| compound | symmetry | expt. | functional | E_f [eV atom⁻¹] |
|---|---|---|---|---|
| MgHf4N5 | I4/m, tetragonal | - | r2SCAN+rVV10 | -1.91 |
| Cd2Sn2Sb3N | C2 | - | r2SCAN+rVV10 | 0.08 |
| InGe6Te8 | R-3, rhombohedral | - | r2SCAN+rVV10 | -0.03 |
| LiAgV2O4F4 | P2/c, monoclinic | - | r2SCAN+rVV10 | -2.59 |
| NbMn2 | P6_3/mmc, hexagonal | formation enthalpy = -45.04 kJ/mol (C14 Laves, MgZn2-type, 298 K, drop isoperibolic calorimetry in Ni bath) | r²SCAN | -0.06 |
| C2O2N2Br2 | P2_1/c, monoclinic | - | r2SCAN+rVV10 | -0.12 |
| SrAcAl | P6_3/mmc, hexagonal | - | r²SCAN | -0.20 |
| CsAg3Se2 | C2/m, monoclinic | - | HSE | -0.54 |
| weberite-type Dy3TaO7 | C222_1, orthorhombic | - | r²SCAN | -3.75 |
| FeVMoO7 | P-1 | - | r2SCAN+U | -2.00 |
| BaAg2Ge2 | I4/mmm, tetragonal | - | GGA-PBEsol | -0.38 |
| La3Au3Bi4 | I-43d, cubic | - | r²SCAN | -0.94 |
| Hf2Ta2C3 | R-3m | - | r²SCAN | -0.92 |
| UZrC2 | R-3m, rhombohedral | - | r2SCAN+rVV10 | -0.64 |
| Hf4N3 | R3m | - | OFR2 | -1.63 |
| beta-CsPbIBr2 | - | - | r2SCAN+rVV10 | -1.37 |
| Ruddlesden-Popper Ba2SnO4 | - | - | r2SCAN+rVV10 | -2.70 |
| LuPtSi | Pnma | - | r²SCAN | -1.27 |
| AgZn2AlO4 | Pmn2_1, orthorhombic | - | r²SCAN | -1.84 |
| TaNb2Mo2 | I4/mmm, tetragonal | - | r²SCAN | -0.15 |
| Cs3PrSb2O6 | P-3m1 | - | r²SCAN | -2.09 |
| UCu4Si2 | Pnnm, orthorhombic | - | r²SCAN | -0.24 |
| LaIr2In2 | P4/nmm | - | r²SCAN | -0.49 |
| Sc4Co3Ru | Im-3m, cubic | - | r²SCAN | -0.35 |
| HfZr4TiSi4 | P4/m, tetragonal | - | r²SCAN | -0.90 |
| Sr3Ag2Sn3 | Cmcm, orthorhombic | - | r2SCAN+rVV10 | -0.61 |
| LiNiMnO4 | Imma | - | HSE | -1.64 |
| MgHfCo4 | F-43m | - | r²SCAN | -0.16 |
| AgCuAl2Te4 | I-4 | - | r²SCAN | -0.42 |
| A-type Y2O3 | - | Y2O3 (Ia-3): formation enthalpy = -1906.7 kJ/mol, or -3.9523 eV/atom | r²SCAN | -3.82 |
| Ca24Co5InO36 | P-3, trigonal | - | r2SCAN+U | -2.68 |
| Sc4CP2 | Pbam | - | r²SCAN | -1.23 |